Calculated properties

DFT (PBE) predicts that Ir4GeSi3 (space group Pm) has an enthalpy of formation of -0.57 eV atom⁻¹.
r2SCAN+D3(BJ) gives ZrTiCl8 (space group P2) ((001)-plane biaxial strain: +0.5%) a calculated bandgap energy of 2.74 eV.
DFT (PBEsol) gives GeSi11 (space group Cm) ((001)-plane biaxial strain: +1.2%) a mh* (harmonic average over directions) of 0.199 m₀.
DFT (PBE) predicts that AlCu (space group Pmmn) has a lowest Γ-point phonon frequency excluding acoustic modes (imaginary reported as negative) of 115.3 cm⁻¹.
DFT (r2SCAN) predicts that Ge3Si5 (space group Cm) (at 4 GPa) has a cell volume per atom of 20.2 Å3/atom.
PBE+D3(BJ) gives B4NPAs2 (space group Pmm2) (external pressure of 4.5 GPa) (remark: doubtful: the k-mesh, or the interpolation on it, may be too coarse) a lattice parameter along the a axis of 3.101 Å, a length of lattice vector c of 5.436 Å, a minimum first-shell coordination distance d_min of P of 1.755 Å and a largest P–ligand distance in the first coordination shell of 1.768 Å.
DFT (r2SCAN) gives KScZr2O6 (space group P4/mmm) (remark: doubtful) a mh* (harmonic average over directions) of 1.307 m₀.
DFT (PBE) predicts that GeSi8C (space group Imm2) has a B0 of 96 GPa.
DFT (PBEsol) predicts that Cs3AgO (space group P6_3/mmc) ((10-10)-plane biaxial strain: -3%, cell clamped out of plane) has a static relative permittivity of 10.8.
MACE-MPA-0 (machine-learned potential) predicts that In3AlO6 (space group R3) has a cell volume per atom of 11.9 Å3/atom.
DFT (LDA) predicts that protoenstatite (magnesium metasilicate) has a lattice parameter along the a axis of 9.209 Å, a unit-cell parameter b of 8.620 Å, a length of lattice vector c of 5.281 Å, a volumetric mass density of 3.181 g/cm^3, a mean nearest-neighbour (NN) spacing of 1.692 Å and a minimum Mg–neighbor distance d_min of 1.982 Å. When it is measured, a = 9.349, b = 8.929, c = 5.361 Å (diffraction, on the paper's own axes) and the density is 3.1 g/cm³ (protoenstatite, theoretical (X-ray) density).
DFT (PBEsol) predicts that K2TaNbO6 (space group Pm) ((001)-plane biaxial strain: -3%) has a strain energy Es of 26.21 meV atom⁻¹ and an average in-plane normal stress (+ tensile, − compressive) of -10.89 GPa.